Calculations on a rutile cell of 16 TiO2 formula units with 2 Ti replaced with Al and 1 O atom removed (min-energy config. found, (101) film, 50% of full strain to RuO2 lattice, SG P1, ideal rutile axes) with DFT-PBEsol (remark: not checked against measurements; the rutile cell can't hold a distortion that may lower it; for one orientation of the dopants) yield a cell parameter a of 4.591 Å, a lattice parameter b of 4.523 Å, a c lattice parameter of 2.939 Å, a cell volume divided by the number of formula units of 30.51 Å3 and a max. cell-angle deviation from 90° of 1.1 degrees.
Calculations on h-BN-like Ga0.75Sc0.25N with 12.5% Y substitution on the cation sublattice, layers constrained to be planar (0 GPa, Ga30Sc12Y6N48 quasirandom supercell, single configuration) with DFT (LDA) (remark: not checked against measurements) yield a unit-cell parameter a of 3.473 Å and a c-axis lattice constant of 4.566 Å.
With DFT-HSE06, we obtain for wurtzite GaN with Mg on 25% of the cation sites and Ta on 12.5% of the cation sites (stress-free, one quasi-random Ga30Mg12Ta6N48 cell) (remark: not checked against measurements) a unit-cell parameter a of 3.267 Å and a c-axis lattice constant of 5.225 Å.
With RPBE, we obtain for Mo in Im-3m (with an isotropic external pressure maintained at 4 GPa) an a-axis lattice constant of 3.159 Å. Experimentally, Mo (Im-3m) at ambient pressure has a = 3.146 Å (X-ray powder camera).
With DFT (LDA), we obtain for h-BN-like AlN with 16.7% B substitution on the cation sublattice, layers constrained to be planar (wz (0001) in-plane lattice, ε∥ = +3%, 1 SQS, Al40B8N48) (remark: not checked against measurements) a unit-cell parameter a of 3.092 Å and a c-axis lattice constant of 4.472 Å.
Calculations on La-doped wurtzite Al0.75Sc0.25N with La on 16.7% of cation sites ((0001) film, biaxial strain ε = +3%, one quasi-random cation arrangement in an Al28Sc12La8N48 cell) with r2SCAN+rVV10 (remark: not checked against measurements) yield a unit-cell parameter a of 3.465 Å and a c-axis lattice constant of 5.020 Å.
Calculations on Hf0.5Zr0.5O2 (polar orthorhombic Pca2₁) doped with Er on 6.25% of the cation sublattice and charge-balanced by vacancies on 1.56% of O sites ((001) film, biaxial strain ε = +2%, one quasi-random cation arrangement in a Hf15Zr15Er2O63 cell) with DFT (LDA) (remark: not checked against measurements) yield a unit-cell parameter a of 5.310 Å, a lattice constant b of 5.111 Å and a c-axis lattice constant of 4.973 Å.
With r2SCAN+rVV10, we obtain for polar orthorhombic (Pca21) HfO2 with Sc on 6.25% of the cation sites and compensating vacancies on 1.56% of the O sites (stress-free, one quasi-random Hf30Sc2O63 cell) (remark: not checked against measurements) a unit-cell parameter a of 5.224 Å, a lattice constant b of 5.019 Å and a c-axis lattice constant of 5.055 Å.
With DFT-PBEsol, we obtain for a rutile cell of 12 TiO2 formula units with 1 Ti replaced with Ba and 1 O atom removed (lowest-energy configuration in the search, zero-stress geometry, symmetry P1, a ≤ b along the parent rutile axes) (remark: not checked against measurements; the rutile cell is probably only metastable; the rutile cell is partly reconstructed; the rutile cell can't hold a distortion that may lower it) a cell parameter a of 4.642 Å, a lattice parameter b of 4.741 Å, a c lattice parameter of 2.948 Å, a cell volume divided by the number of formula units of 32.39 Å3 and a max. cell-angle deviation from 90° of 2.9 degrees.
Calculations on wurtzite Al0.75Sc0.25N with Ca on 2.08% of the cation sites and Hf on 2.08% of the cation sites (stress-free, one quasi-random Al34Sc12HfCaN48 cell) with r2SCAN+rVV10 (remark: not checked against measurements) yield a unit-cell parameter a of 3.243 Å and a c-axis lattice constant of 5.020 Å.
With DFT (LDA), we obtain for h-BN-like GaN with 16.7% Gd substitution on the cation sublattice, layers constrained to be planar (wz (0001) in-plane lattice, ε∥ = -1%, 1 SQS, Ga40Gd8N48) (remark: not checked against measurements) a unit-cell parameter a of 3.230 Å and a c-axis lattice constant of 5.334 Å.
With DFT (LDA), we obtain for Mg and Hf co-doped wurtzite AlN (16.7% and 16.7% of cation sites, respectively) ((0001) film, biaxial strain ε = -1%, one quasi-random cation arrangement in an Al32Mg8Hf8N48 cell) (remark: not checked against measurements) a unit-cell parameter a of 3.186 Å and a c-axis lattice constant of 5.040 Å.